Simulation summary

monoclinic MoZn2O5 (C2) by r²SCAN => average volume per atom 11.3 Å3/atom
rhombohedral CoNiLa2O6 (R-3) by r²SCAN => average volume per atom 11.3 Å3/atom
trigonal Sb4As2Te3 (P-3m1) by r²SCAN+rVV10 => average volume per atom 29.5 Å3/atom
triclinic SnGeSiS6 (P-1) by r²SCAN+rVV10 => average volume per atom 23.1 Å3/atom
hexagonal Fe3Mg4Cu3Sb2O15 (P-62m) by r²SCAN+U => average volume per atom 11.6 Å3/atom
orthorhombic BaB5O7N (Pna2_1) by r²SCAN => average volume per atom 8.3 Å3/atom
tetragonal Sn4Si (I4_1/a) by r²SCAN => average volume per atom 31.8 Å3/atom
tetragonal PdNi (P4/nmm) by r²SCAN => average volume per atom 12.8 Å3/atom
tetragonal GaAuBaSe3 (P4cc) by r²SCAN+rVV10 => average volume per atom 26.6 Å3/atom
LiScRhSb (F-43m) by r²SCAN => average volume per atom 16.4 Å3/atom
Y4MnN5 (Cmcm) by r²SCAN => average volume per atom 14.3 Å3/atom
monoclinic Fe2O9S2 (C2/m) by r²SCAN+U+rVV10 => average volume per atom 11.5 Å3/atom
alpha-BiB3O6 by r²SCANh => average volume per atom 11.3 Å3/atom [expt.: volume = 11.13 Å³/atom (diffraction)]
LaCo2As2 (I4/mmm) by r²SCAN => average volume per atom 17.3 Å3/atom [expt.: volume = 17.21 Å³/atom (298 K, diffraction)]
orthorhombic WSiO3 (Pmma) by r²SCAN+U => average volume per atom 13.3 Å3/atom
hexagonal Ti2Sc16Fe3Cu15O37N2 (P-62m) by r²SCAN+U => average volume per atom 12.4 Å3/atom
AgZn2InSe4 (I-4) by r²SCAN+rVV10 => average volume per atom 24.8 Å3/atom
tetragonal Ca4SiO2 (P4/nmm) by r²SCAN => average volume per atom 19.1 Å3/atom
tetragonal ZnSi2Bi2 (I4_1/amd) by r²SCAN+rVV10 => average volume per atom 27.7 Å3/atom
monoclinic Cu2CTe3 (P2_1/m) by r²SCAN+rVV10 => average volume per atom 22.7 Å3/atom
B1 ZrN by r²SCAN => average volume per atom 12.1 Å3/atom [expt.: volume = 11.99 Å³/atom (diffraction)]
hexagonal MoN2 (P-6m2) by r²SCAN => average volume per atom 9.5 Å3/atom
triclinic Ta2MnMgSe6 (P1) by r²SCAN+rVV10 => average volume per atom 22.9 Å3/atom
tungstenite (WS2) (P6_3/mmc) by r²SCAN+D4 => average volume per atom 18.2 Å3/atom [expt.: volume = 17.68 Å³/atom (diffraction)]
rhombohedral Mo4Si (R32) by r²SCAN => average volume per atom 14.8 Å3/atom
SrVO3F (P-62c) by r²SCAN+rVV10 => average volume per atom 14.1 Å3/atom
alpha-P4S5 by r²SCAN+rVV10 => average volume per atom 23.8 Å3/atom [expt.: P4S5 (P21/m): volume = 23.20 Å³/atom (diffraction)]
orthorhombic AlV (Cmmm) by r²SCAN => average volume per atom 14.5 Å3/atom
CsMoO3F (I-42m) by r²SCAN+rVV10 => average volume per atom 16.5 Å3/atom
cubic Ga8Co5 (Pm-3m) by r²SCAN => average volume per atom 13.8 Å3/atom
tetragonal Nb2TiSrN5 (P4/nbm) by r²SCAN => average volume per atom 12.7 Å3/atom
tetragonal Nb21CrO17 (P4/mmm) by r²SCAN => average volume per atom 13.2 Å3/atom